Computed values

| formula | symmetry | system | theory | volume per atom [Å^3/atom] | measured |
|---|---|---|---|---|---|
| LuCuNO | P4/mmm | - | PBEsol | 11.4 | - |
| La3Sn | Pm-3m | - | r2SCAN | 32.1 | volume = 33.65 Å³/atom (diffraction) |
| In2CuGa3O6 | C2/m | -1.5% biaxial strain in the (001) plane | MACE-MPA-0 (machine-learned potential) | 12.4 | - |
| AgCu2AsO4 | Pmn21, orthorhombic | - | PBEsol | 12.3 | - |